In3GaN4 (Pm, #6), magnesium incorporated on the gallium sublattice, on 1 of 4 sublattice sites by PET-OMat-S (machine-learned potential) → ΔE_sub -0.05 eV
calcium orthoplumbate (Ca2PbO4) (Pbam, #55), neutral calcium vacancy, calculated in a cell of 28 atoms by SCAN → M_tot per cell 2 μ_B, highest spin magnetic moment among all atomic sites 0.590 μ_B
Sn2GeN4 (I-42d) by PBEsol → calculated band gap Eg 0.71 eV
TiTaSi4 (Pmma, #51), (100) surface plane, 3.6 Å thin film by PW91 → electron work function 4.27 eV
SnSb2Te4 (R-3m, #166), 2D slab, 2 layers thick by PBE → CBM depth below vacuum 4.32 eV
Ta2Co (I4/mcm, #140), (101) surface plane, 5.7 Å thin film by MACE-MPA-0 (machine-learned potential) → surface energy γ 2.54 J m⁻²
Nb3Co5Ni3 (Cm, #8) by PBEsol → near-Fermi-level density of states (DOS, window half-width ≈ 0.4 eV) 1.181 states/eV per atom, spin polarization near EF -29.27 %, highest spin magnetic moment among all atomic sites 0.640 μ_B
InBPAs (P3m1, #156), (11-20) surface plane, 7.4 Å thin film by revPBE → CBM depth below vacuum 3.84 eV
GeSi5 (P3m1, #156), (11-20) surface plane, slab thickness 5.8 Å, H-passivated by PET-OMAD-S (machine-learned potential) → surface energy γ relative to the bulk crystal and gas-phase H2 0.162 J m⁻²
cubic BZO (Pm-3m, #221), neutral antisite zirconium on the barium sublattice, calculated in a cell of 40 atoms by PBE (remark: doubtful) → M_tot per cell 0.221 μ_B, highest spin magnetic moment among all atomic sites 0.130 μ_B
MnNi3F8 (P2/m, #10), neutral antisite manganese on the nickel sublattice (site 1 of 2), calculated in a cell of 24 atoms by HSE06 → calculated largest gap near EF 4.241 eV, calculated gap between the highest occupied and lowest unoccupied levels 4.241 eV, M_tot per cell 3 μ_B, highest spin magnetic moment among all atomic sites 4.614 μ_B
zinc-blende indium(III) nitride by PBE → compression modulus 121 GPa [lab value: InN (P63mc): bulk modulus = 126 GPa (powder)]
aluminum (Al), (11-20) thin film, thickness ~10 Å, Sc replacing the outermost Al atoms by RPBE → near-Fermi-level density of states (DOS, window half-width ≈ 0.2 eV) 0.934 states/eV per atom
SrH2 (Fm-3m), (110) surface, 10.4 Å film by PBE → ionisation energy 3.25 eV
TaNbSb2 (Imm2), (100) surface, 5.5 Å film by LDA → mean nearest-neighbour (NN) spacing 2.778 angstrom, film thickness t from the outermost nuclear positions 4.732 angstrom, min. internuclear distance 2.646 angstrom
CoNi3B2 (Fmm2) by PBEsol → a 4.185 angstrom, unit-cell parameter b 6.952 angstrom, lattice parameter c 6.965 angstrom, density ρ 8.412 g/cc, mean nearest-neighbour (NN) spacing 2.100 angstrom, min. internuclear distance 2.092 angstrom